First-principles data

Si6GeSn5 (space group Cm), neutral Ge-on-Si antisite (site 3 of 6), 36-atom cell, from the pure elements by MACE-MPA-0 (machine-learned potential) → E_f -0.23 eV
orthorhombic Ba1 Ge3 Sr1 (space group Cmcm, No. 63) by rev-vdW-DF2 (remark: doubtful: it includes the strain energy of another functional's geometry) → formation energy -0.58 eV per atom
La3ZnAlS7 (space group P63) by DFT-HSE06 → calculated max. energy gap near E_F 3.305 eV, calculated E_gap (HOMO-LUMO) 3.305 eV
tetragonal Cu1 Hf4 Si1 (space group P4/mcc, No. 124), neutral O interstitial, cell size N_atoms = 24 by SCAN+rVV10 → density of states within about 0.4 eV of the Fermi energy 0.809 states/eV per atom
Hg2Zn3Te5 (space group Cm), Al substituting for Hg (site 1 of 2), 1 in 6 by DFT-HSE06 → calculated max. energy gap near E_F 0.801 eV, calculated E_gap (HOMO-LUMO) 0.000 eV
4H-GeC (space group P63mc), neutral Ge vacancy (site 1 of 2), 32-atom cell by DFT-r2SCAN → average outward movement of the atoms coordinating the defect site 0.198 angstrom, maximum host-atom displacement 0.212 angstrom
hexagonal Ge2 Ni1 Ta3 Zr3 (space group P-62m, No. 189) by DFT-r2SCAN → formation energy -0.35 eV per atom
(10-11) hexagonal Fe6 Hf1 Sn6 surface (space group P6/mmm, No. 191), 4.1 Å thick layer by mBEEF (remark: not the ground state) → density of states within about 0.2 eV of the Fermi energy 0.476 states/eV per atom, spin polarization P close to the Fermi level -2.91 %, maximum atom-resolved spin moment 2.850 μB
tetragonal ordered W0.1Mo0.9 (space group P4/mmm, No. 123) by SG4 (remark: doubtful) → density of states within about 0.2 eV of the Fermi energy 0.621 states/eV per atom
A15 Zr3Au (space group Pm-3n) by DFT-HSE06 → calculated E_gap 0.00 eV; vs expt.: band gap = 0 eV (a metal, no gap)
orthorhombic Be1 Cd1 Se2 (space group Pna21, No. 33), Sb replacing Se (site 1 of 2), 1/16 substitution by DFT-PBEsol → substitutional energy 2.75 eV
CaEuPBr (space group P2/m) by DFT-PBEsol → calculated E_gap 0.00 eV
(001) orthorhombic Cu3 Ni1 surface (space group Pmmn, No. 59), 8.6 Å thick layer by DFT-HSE06 → calculated E_gap 0.00 eV; vs expt.: bulk Cu0.75Ni0.25 (alloy, Fm-3m): band gap = 0 eV (metallic, no gap)
orthorhombic Li5 Sc3 (space group Cmmm, No. 65) by PET-OMAD-S (machine-learned potential) → G_VRH 12.19 GPa, VRH Young's modulus 31.91 GPa, Poisson's ratio (Hill) 0.309, longitudinal wave velocity of the polycrystalline aggregate 5.071 km/s, isotropic aggregate V_S 2.666 km/s, Debye temperature (elastic) 324.2 K
Sr2SnO4 (space group P42/ncm), Cd substituting for Sn, 1 in 4 by DFT-r2SCAN → substitutional energy 5.58 eV
(10-10) hexagonal Al3 Fe1 Sn2 Y3 surface (space group P-62m, No. 189), 18.6 Å thick layer by DFT-HSE06 → calculated E_gap 0.00 eV
orthorhombic As3 Cd1 Cs1 Zn3 (space group Pmm2, No. 25), Hg replacing Zn (site 2 of 3), 1/12 substitution by r2SCAN+rVV10 → substitutional energy 0.83 eV
cubic Hf3N4, Sb replacing Hf, 1/12 substitution by DFT-HSE06 → calculated max. energy gap near E_F 0.685 eV, calculated E_gap (HOMO-LUMO) 0.000 eV; vs expt.: undoped Hf3N4 (I-43d): band gap = 2.05 eV (soft X-ray absorption and emission spectroscopy)
orthorhombic Se5 Ti1 (space group Cmcm, No. 63), Te replacing Se (3-fold site), 5% Te doping by HSE12s (remark: doubtful: the k-points may have missed a band edge, or a crossing of bands) → calculated E_gap (HOMO-LUMO) 0.046 eV
(001) monoclinic Cr1 Ru2 surface (space group C2/m, No. 12), 6.0 Å thick layer by r2SCAN+SOC (remark: doubtful: it includes the strain energy of another functional's geometry) → γ_surf 2.66 J m⁻²
trigonal Al1 Au1 Lu1 (space group P31m, No. 157), Y replacing Lu, 1/9 substitution by vdW-DF2 → density of states within about 0.4 eV of the Fermi energy 0.508 states/eV per atom
orthorhombic Al3 Co1 (space group Cmcm, No. 63), neutral B interstitial, 24-atom host supercell, Al-rich regime by DFT-PBEsol → E_f 2.11 eV
LaScNiS3 (space group P21/m), neutral S vacancy (6-fold site), 24-atom cell by DFT-HSE06 → calculated E_gap (HOMO-LUMO) 0.000 eV
(010) monoclinic Gd1 O2 surface (space group C2/m, No. 12), 5.8 Å thick layer by DFT-HSE06 → total magnetic moment per atom 2.33 μB/atom
trigonal Nb1 S6 Sn1 V1 (space group P3m1, No. 156), P replacing S (site 5 of 6), 4.17% P doping by r2SCAN+D3(BJ) (remark: doubtful: the cells may differ in a second way, such as a distortion that only some of them made, so their differences needn't come from the stated change) → density of states within about 0.4 eV of the Fermi energy 0.342 states/eV per atom, spin polarization P close to the Fermi level 37.30 %, total spin magnetic moment of the cell 3.68 μB, maximum atom-resolved spin moment 1.296 μB
Ti2Rh (space group I4/mmm) by SCAN → density of states within about 0.4 eV of the Fermi energy 0.569 states/eV per atom
V3AlC2 (space group P63/mmc), neutral H interstitial, 48-atom cell, from the pure elements by DFT-HSE06 (remark: doubtful: it includes the strain energy of another functional's geometry) → E_f 0.50 eV
tetragonal Ba1 I1 La1 O2 (space group I4mm, No. 107) by DFT-PBEsol → elastic modulus C44 9.56 GPa, Poisson's ratio (Hill) 0.286, longitudinal wave velocity of the polycrystalline aggregate 3.315 km/s, isotropic aggregate V_S 1.816 km/s, Debye temperature (elastic) 206.4 K
Pb1 Te1, slab model of the (11-20) surface, ca. 11 Å thick, outermost lead exchanged for germanium by DFT-PBEsol → average nearest-neighbor distance 3.019 angstrom, thickness d from the bottommost to the topmost atom 8.398 angstrom, shortest interatomic distance between a substituted site and the remainder of the film 2.852 angstrom
rock-salt NpN, neutral N vacancy, 32-atom host supercell, N-rich regime by DFT-PBEsol (remark: doubtful) → E_f 3.83 eV
orthorhombic Al1 Cu1 Se1 Te1 (space group I212121, No. 24), neutral Se vacancy, 32-atom host supercell, chemical potentials taken from the elemental phases by DFT-r2SCAN → E_f 3.36 eV
α-Ga2O3, Ge replacing O, 1/24 substitution by AM05 (remark: doubtful: it includes the strain energy of another functional's geometry) → substitutional energy 7.84 eV